Simulation summary

Formula & Space group & System & Theory & Result & expt. \\
\hline
rhombohedral MgPb3S4 & R-3m, #166 & (11-20) facet, 6.1 Å thick film & HISS & theoretical smallest direct gap 1.040 eV & - \\
Tl4ZrTe4 & C2/m & (110) surface, 16.2 Å film & PBEsol & theoretical smallest direct gap 0.649 eV & - \\
CsCNSe & Pnma & (100) surface, 8.1 Å film & HSEsol & theoretical smallest direct gap 4.709 eV & - \\
orthorhombic SrZnO2 & Pnma, #62 & - & HSE12 & theoretical smallest direct gap 4.350 eV & SrZnO2 (Pnma): band gap = 3.95 eV (nanostructure, optical absorption edge) \\
monoclinic Hf2Sn2PtSe10 & Cm, #8 & - & HISS+SOC & theoretical smallest direct gap 1.765 eV & - \\
monoclinic MgSbSe2I & C2/m, #12 & (010) facet, 4.0 Å thick film & HISS+SOC & theoretical smallest direct gap 3.043 eV & - \\
tetragonal NaBH4 & P42/nmc, #137 & (110) facet, 9.0 Å thick film & vdW-DF-C09 & theoretical smallest direct gap 6.658 eV & - \\
LuBiO3 & R3c & (11-20) surface, 5.9 Å film & HISS & theoretical smallest direct gap 4.803 eV & - \\
InAl3P2Sb2 & R3m & (11-20) surface, 6.3 Å film & r2SCAN & theoretical smallest direct gap 0.527 eV & - \\
monoclinic ZrSn3S7Se & Pm, #6 & isolated sheet, 2 ML & HSE06+D3 & theoretical smallest direct gap 1.652 eV; hole mass (harmonic mean over directions) 0.322 m_e & - \\
monoclinic RhGaSe3 & P21/m, #11 & isolated sheet, 3 ML & r2SCAN+D3(BJ) & theoretical smallest direct gap 0.994 eV & - \\
rhombohedral Pb2Cd2SnSe5 & R-3m, #166 & (100) facet, 10.7 Å thick film & LAK & theoretical smallest direct gap 0.584 eV & - \\
Sb2S2Te & R-3m & - & r2SCAN+D4 & theoretical smallest direct gap 0.993 eV & - \\
monoclinic BaTiO3 & P21/m, #11 & - & HSE06 & theoretical smallest direct gap 5.428 eV & BaTiO3 (tetragonal, P4mm): smallest direct gap = 3.05 eV (single crystal, 298 K, from k^2 extrapolation, optical absorption edge) \\
tetragonal Be4CdTe5 & I-4m2, #119 & (100) facet, 8.1 Å thick film & PBEsol & theoretical smallest direct gap 1.829 eV & - \\
orthorhombic ordered GaP0.2Sb0.8 & Imm2, #44 & (100) facet, 8.5 Å thick film & HSE06 & theoretical smallest direct gap 1.346 eV & - \\
HfZr2TiS8 & P2 & sheet, 1 layer & LDA & theoretical smallest direct gap 0.712 eV & - \\
orthorhombic AgBi3O4Br2 & Amm2, #38 & (110) facet, 3.9 Å thick film & HSE12 & theoretical smallest direct gap 3.720 eV & - \\
SrSeO3 & Pnma & (100) surface, 6.2 Å film & HSE06 & theoretical smallest direct gap 5.686 eV & - \\
RhTeBr & P3m1 & sheet, 1 layer & HISS & theoretical smallest direct gap 3.159 eV & - \\
ZnWO4 & P21/c & (010) surface, 11.7 Å film & HISS & theoretical smallest direct gap 4.656 eV & - \\
hexagonal BiSF & P63mc, #186 & (11-20) facet, 8.1 Å thick film & HSE06 & theoretical smallest direct gap 2.880 eV & - \\
Rb2CdCl2Br2 & I4/mmm & - & HSE06 & theoretical smallest direct gap 4.245 eV & - \\
monoclinic InRhF6 & C2/m, #12 & - & HSE06+D3 & theoretical smallest direct gap 4.039 eV & - \\